DFT results

| formula | symmetry | case | experiment | functional | remark | result |
|---|---|---|---|---|---|---|
| NaLi3S2 | Fd-3m | neutral S interstitial, 24-atom cell | - | DFT-PBEsol | - | net μ_spin per cell 1.957 μB; maximum local spin moment 0.330 μB |
| Zn2PBr | R3m | - | - | hybrid DFT (HSE06) | - | calculated band gap Eg 0.81 eV |
| Sc4InN5 | Immm | neutral N vacancy (site 2 of 3), 30-atom cell, from the pure elements | - | DFT-PBEsol | doubtful: it includes the strain energy of another functional's geometry | ΔEf 2.92 eV |
| Cd3SiO5 | P4/nmm | - | a = 6.835, c = 4.954 Å | DFT-PBE | - | a-axis lattice constant 6.924 Å; c 5.075 Å |
| ordered CuIn0.5Al0.5O2 | P-3m1 | Zn at the Al position, 1 in 4 | - | DFT-PBEsol | - | calculated widest DOS gap near the Fermi level EF 0.651 eV; calculated HOMO-LUMO gap 0.000 eV |
| KRbAu2 | Fm-3m | (110) surface, 5.8 Å film | - | DFT-PBE | - | ionisation energy 3.48 eV |
| B20 CoGe | P2_13 | neutral vacant Ge site, 32-atom cell, Ge-rich | - | DFT (LDA) | doubtful: it includes the strain energy of another functional's geometry | ΔEf 2.35 eV |
| VWMo2Si8 | I-4m2 | neutral Si vacancy (next to 3 Mo, 5 Si and 2 W), 24-atom cell | - | DFT (LDA) | - | average DOS within approximately ±0.4 eV of the Fermi level 0.439 states/eV per atom |
| cubic perovskite MnCsF3 | - | - | a = 4.331 Å (cubic perovskite (MnCsF3 II), high-pressure phase quenched to ambient conditions) | DFT (r2SCAN) | - | a-axis lattice constant 4.319 Å |
| SiC | P-6m2 | - | - | SevenNet-l3i5 (machine-learned potential) | - | max. Γ phonon freq. (computed cell) 903.4 cm^-1 |
| ordered Sc0.25In0.75N | Pm-3m | neutral vacant Sc site, 32-atom cell | - | DFT-PBE | doubtful: the moment doesn't fit the electron count, so bands are partly filled on this k-mesh | net μ_spin per cell 1.476 μB; maximum local spin moment 0.157 μB |
| YLaGeO5 | Pc | As at the O position (site 4 of 10), 1 in 20 | - | HSE06@PBE | - | calculated widest DOS gap near the Fermi level EF 1.902 eV; calculated HOMO-LUMO gap 1.373 eV; net μ_spin per cell 1 μB; maximum local spin moment 0.260 μB |
| K2TaNbO6 | P4mm | neutral O vacancy (next to 2 Ta), 30-atom cell, from the pure elements | - | MACE-MPA-0 (machine-learned potential) | - | ΔEf 5.26 eV |
| Ag4Cu3Al intermetallic | Pmm2 | - | - | LDA (VWN) | - | average DOS within approximately ±0.4 eV of the Fermi level 0.292 states/eV per atom |
| CaLaSn intermetallic | P6_3/mmc | - | - | DFT (r2SCAN) | doubtful: the cell and its end members may not have kept one structure | E_mix (ref. La2Sn and Ca2Sn, both P63/mmc) 9.968 meV/atom |
| WHfO4 (tungsten hafnium oxide) | Pmmm | (100) slab, 7.6 Å film | - | DFT (r2SCAN) | doubtful: it includes the strain energy of another functional's geometry | surface formation energy 1.62 J m⁻² |
| ottemannite Sn2S3 | Pnma | (010) surface, 5.7 Å film | - | DFT-PBEsol | - | mean distance to the closest neighbouring atom 2.439 Å; height difference between the highest and lowest nuclei in the film 6.186 Å; closest atom–atom distance 2.276 Å |
| CrMoN2 | P63/mmc | - | - | DFT (LDA) | - | average DOS within approximately ±0.4 eV of the Fermi level 0.608 states/eV per atom |
| Bi2Te2Se | R-3m | sheet, 3 layers | - | PBE+D3(BJ) | - | mean distance to the closest neighbouring atom 3.055 Å; out-of-plane distance between the outermost atoms 27.07 Å; average interlayer spacing 9.919 Å |
| monoclinic GaAlO3 | C2/m | (100) surface, 17.5 Å film | GaAlO3 (alloy, R-3c): band gap 6.45 eV (film, XPS energy-loss onset) | HSE06@PBE | - | calculated lowest direct band-gap energy E_dir 4.993 eV |
| AgKCsSbCl6 | F-43m | - | - | hybrid DFT (HSE06) | - | calculated band gap Eg 2.26 eV |
| HfZrSi2O8 | I-4m2 | neutral O interstitial, 36-atom cell | - | DFT-PBEsol | - | maximum host-atom displacement 0.730 Å |
| ReMo3S7Te | P3m1 | neutral Re-on-Mo antisite (site 1 of 3), 36-atom cell, from the pure elements | - | r2SCAN+rVV10+SOC | doubtful: it includes the strain energy of another functional's geometry | ΔEf 2.00 eV |
| B3 MgSe(110) slab | - | 6.3 Å film | - | DFT-PBEsol | - | electron affinity 3.36 eV |
| ScGe2SbS5 | P3m1 | ultrathin sheet, 2 layers | - | rVV10 | doubtful | electron affinity 6.69 eV |
| BiBa2SbO4Cl2 | Amm2 | neutral Bi-on-Ba antisite (site 2 of 2), 30-atom cell, from the pure elements | - | MACE-MPA-0+D3(BJ) (machine-learned potential) | - | ΔEf 3.85 eV |
| AlAs (aluminum arsenide) | - | (110) slab, 12.2 Å film | AlAs (zincblende, F-43m): electron affinity 3.5 eV (298 K) | hybrid DFT (HSE06) | - | electron affinity 4.09 eV |
| tetragonal SnP(110) slab | - | 5.4 Å film | - | DFT-PBEsol | - | mean distance to the closest neighbouring atom 2.640 Å; height difference between the highest and lowest nuclei in the film 3.022 Å; closest atom–atom distance 2.640 Å |
| TiSSe | P3m1 | Sb at the Se position (site 2 of 3), 16.7% Sb | - | DFT (r2SCAN) | - | average DOS within approximately ±0.4 eV of the Fermi level 0.270 states/eV per atom |
| gamma-InSe | - | ultrathin sheet, 3 layers | InSe (layered, R3m): electron affinity 4.45 eV (few layers) | DFT (LDA) | doubtful | electron affinity 4.85 eV |
| Li2AgSb (lithium silver antimonide) | Cmcm | (100) slab, 8.1 Å film | - | PBE+D3(BJ) | - | ionisation energy 3.39 eV |
| Zr2TiN3 (zirconium titanium nitride) | P-3m1 | neutral vacant Ti site, 24-atom cell | - | DFT-PBEsol | - | average DOS within approximately ±0.4 eV of the Fermi level 0.309 states/eV per atom |